Simulation summary

SrIrO3 (space group Cmcm) | DFT (PBE) | a: 3.276 Å | unit cell dimension b: 10.28 Å | unit-cell parameter c: 7.515 Å
tetragonal CdHgSe2 (space group P-4m2), copper atom occupying a mercury lattice site (Cu_Hg), 1-in-8 doping, with +0.5% equibiaxial strain parallel to (001) | DFT (PBE) | a: 4.435 Å | unit-cell parameter c: 6.028 Å | average nearest-neighbor distance at the 4-coordinate dopant site: 2.448 Å | ΔV/V (per-atom volumes): -2.081 %
pilsenite (Bi4Te3) | DFT (PBEsol) | a: 4.442 Å | unit-cell parameter c: 41.43 Å | D_calc: 8.574 g/cm³ | average distance from each atom to its closest neighbor: 3.094 Å | minimum distance between any two atoms: 3.055 Å [measured: a = 4.444 Å (powder XRD), density = 8.45 g/cm³ (pilsenite)]
monoclinic As2Sb2SeTe5 (space group Cm) | DFT (PBE) | a: 7.205 Å | unit cell dimension b: 4.160 Å | unit-cell parameter c: 20.72 Å
tetragonal ZrNi4As2 (space group P4_2/mnm), aluminum atom occupying a nickel lattice site (Al_Ni), 6.25% Al doping | DFT (PBEsol) | a: 7.027 Å | unit-cell parameter c: 3.722 Å | average nearest-neighbor distance at the 9-coordinate dopant site: 2.484 Å | ΔV/V (per-atom volumes): 1.333 %
monoclinic TiGeSi (space group P2), scandium atom occupying a titanium lattice site (Sc_Ti) (next to 5 Ge, 5 Si and 4 Ti), 25% Sc doping | DFT (PBE) | a: 4.982 Å | unit cell dimension b: 8.585 Å | unit-cell parameter c: 5.061 Å | average nearest-neighbor distance at the 14-coordinate dopant site: 2.952 Å | ΔV/V (per-atom volumes): 3.823 %
monoclinic Si3CGe2 (space group Cm), arsenic atom occupying a germanium lattice site (As_Ge) (site 4 of 4), 8.33% As doping | r2SCAN meta-GGA | a: 13.58 Å | unit cell dimension b: 3.642 Å | unit-cell parameter c: 8.564 Å | average nearest-neighbor distance at the 4-coordinate dopant site: 2.390 Å | ΔV/V (per-atom volumes): 0.173 %
trigonal ScInN2 (space group P3m1), oxygen atom occupying a nitrogen lattice site (O_N) (site 4 of 6), substitution level 1/18 | DFT (PBEsol) | a: 3.237 Å | unit-cell parameter c: 15.71 Å | average nearest-neighbor distance at the 6-coordinate dopant site: 2.341 Å | ΔV/V (per-atom volumes): 0.330 %
orthorhombic NaCdSb (space group Pnma), tellurium atom occupying an antimony lattice site (Te_Sb), 12.5% Te doping | r2SCAN meta-GGA | a: 7.873 Å | unit cell dimension b: 4.731 Å | unit-cell parameter c: 8.719 Å | average nearest-neighbor distance at the 9-coordinate dopant site: 3.242 Å | ΔV/V (per-atom volumes): 0.660 %
cubic RhAl3 (space group Pm-3m) | DFT (PBEsol) | a: 3.843 Å | D_calc: 5.379 g/cm³ | average distance from each atom to its closest neighbor: 2.717 Å | minimum distance between any two atoms: 2.717 Å
Sn3PtS8 (space group P-1) | PBE+D3(BJ) | a: 3.643 Å | unit cell dimension b: 6.299 Å | unit-cell parameter c: 11.71 Å
orthorhombic W3MoSi8 (space group Cmmm), aluminum atom occupying a silicon lattice site (Al_Si) (next to 1 Mo, 5 Si and 4 W), substitution level 1/24 | DFT (PBE) | a: 4.563 Å | unit cell dimension b: 7.903 Å | unit-cell parameter c: 9.122 Å | average nearest-neighbor distance at the 10-coordinate dopant site: 2.653 Å | ΔV/V (per-atom volumes): 0.394 %
rhombohedral Hf3Zr2N5 (space group R-3m) | DFT (PBEsol) | a: 3.194 Å | unit-cell parameter c: 39.26 Å
willemite-II Si3N4, sulfur atom occupying a nitrogen lattice site (S_N), substitution level 1/16 | DFT (PBE) | a: 6.588 Å | average nearest-neighbor distance at the 3-coordinate dopant site: 2.134 Å | ΔV/V (per-atom volumes): 4.674 %
rhombohedral BaHfSbBi (space group R3m) | DFT (PBE) | a: 4.412 Å | unit-cell parameter c: 23.88 Å
Ti2InC (space group P63/mmc) | DFT (PBEsol) | a: 3.107 Å | unit-cell parameter c: 14.02 Å | D_calc: 6.305 g/cm³ | average distance from each atom to its closest neighbor: 2.329 Å | minimum distance between any two atoms: 2.106 Å [measured: a = 3.13, c = 14.06 Å (MAX phase), density = 6.2 g/cm³ (theoretical density from lattice parameters)]
TaWN2 (space group Pmm2), Hf substituting for Ta, 1 in 8 | DFT (PBEsol) | a: 2.861 Å | unit cell dimension b: 2.897 Å | unit-cell parameter c: 5.009 Å | average nearest-neighbor distance at the 6-coordinate dopant site: 2.232 Å | ΔV/V (per-atom volumes): 0.468 %
NbWSe2Te2 (space group P3m1) | rev-vdW-DF2 | a: 3.484 Å | unit-cell parameter c: 13.53 Å
orthorhombic Al3As2Sb (space group Imm2), tin atom occupying an antimony lattice site (Sn_Sb), substitution level 1/5 | DFT (PBEsol) | a: 4.057 Å | unit cell dimension b: 12.44 Å | unit-cell parameter c: 5.915 Å | average nearest-neighbor distance at the 4-coordinate dopant site: 2.632 Å | ΔV/V (per-atom volumes): 0.015 %
rock-salt PbTe | DFT (PBEsol) | a: 6.435 Å | D_calc: 8.346 g/cm³ | average distance from each atom to its closest neighbor: 3.217 Å | average distance between Te and its 6 nearest neighbours: 3.217 Å [measured: a = 6.461 Å (single crystal, undoped), density = 8.16 g/cm³ (given as specific gravity)]
orthorhombic PdSi | DFT (PBEsol) | a: 5.545 Å | unit cell dimension b: 3.452 Å | unit-cell parameter c: 6.077 Å | D_calc: 7.680 g/cm³ | average distance from each atom to its closest neighbor: 2.430 Å | minimum distance between any two atoms: 2.430 Å [measured: a = 5.65, b = 3.4, c = 6.15 Å (powder, X-ray diffraction, on the paper's own axes), density = 7.693 g/cm³ (MnP type, X-ray density)]
TaNbN (space group P31m), C substituting for N (site 1 of 2), 1 in 9 | r2SCAN meta-GGA | a: 5.312 Å | unit-cell parameter c: 4.951 Å | average nearest-neighbor distance at the 6-coordinate dopant site: 2.171 Å | ΔV/V (per-atom volumes): 0.346 %
hexagonal Cu2GaBi (space group P-6m2) | DFT (PBEsol) | a: 4.061 Å | unit-cell parameter c: 5.046 Å
CuTe, arsenic atom occupying a tellurium lattice site (As_Te) in a sheet, substitution level 1/16 | r2SCAN meta-GGA | a: 3.237 Å | unit cell dimension b: 3.962 Å | geometric thickness (center to center of the outermost atoms): 3.909 Å | average nearest-neighbor distance at the 4-coordinate dopant site: 2.489 Å | per-atom area change ΔA/A_0: -1.324 %
rhombohedral Al2S3 (space group R-3c) | DFT (PBE) | a: 6.073 Å | unit-cell parameter c: 16.45 Å | D_calc: 2.846 g/cm³ | average distance from each atom to its closest neighbor: 2.391 Å | minimum distance between any two atoms: 2.391 Å [measured: density = 2.36 g/cm³ (γ)]
tetragonal Ba2HfZrO6 (space group P4/mmm), niobium atom occupying a hafnium lattice site (Nb_Hf), substitution level 1/4 | r2SCAN meta-GGA | a: 4.180 Å | unit-cell parameter c: 8.373 Å | average nearest-neighbor distance at the 6-coordinate dopant site: 2.050 Å | ΔV/V (per-atom volumes): -0.634 %
TiPO4 (space group Cmcm) | DFT (PBEsol) | a: 5.468 Å | unit cell dimension b: 8.015 Å | unit-cell parameter c: 5.817 Å [measured: a = 5.298, b = 7.911, c = 6.347 Å (X-ray diffraction, on the paper's own axes)]
Sr2Si (space group Pnma), P substituting for Si, 25% P | DFT (PBEsol) | a: 7.958 Å | unit cell dimension b: 5.039 Å | unit-cell parameter c: 9.473 Å | average nearest-neighbor distance at the 9-coordinate dopant site: 3.356 Å | ΔV/V (per-atom volumes): -1.425 %
Pb3S2Se (space group P-3m1), Sb substituting for S, 1 in 8 | DFT (PBEsol) | a: 4.209 Å | unit-cell parameter c: 10.47 Å | average nearest-neighbor distance at the 6-coordinate dopant site: 3.039 Å | ΔV/V (per-atom volumes): 1.018 %
Hf2N2ClBr (space group R3m) | PBE+D3(BJ) | a: 3.582 Å | unit-cell parameter c: 28.38 Å | D_calc: 7.903 g/cm³ | average distance from each atom to its closest neighbor: 2.343 Å | average interlayer spacing: 9.460 Å
hexagonal GaNbC2 (space group P6_3mc) | DFT (PBE) | a: 3.434 Å | unit-cell parameter c: 10.87 Å | D_calc: 5.583 g/cm³ | average distance from each atom to its closest neighbor: 2.028 Å | minimum distance between any two atoms: 1.973 Å
rhombohedral ScAl5N6 (space group R3), lead atom occupying a scandium lattice site (Pb_Sc), substitution level 1/4 | DFT-LDA | a: 5.512 Å | unit-cell parameter c: 14.98 Å | average nearest-neighbor distance at the 4-coordinate dopant site: 2.245 Å | ΔV/V (per-atom volumes): 1.671 %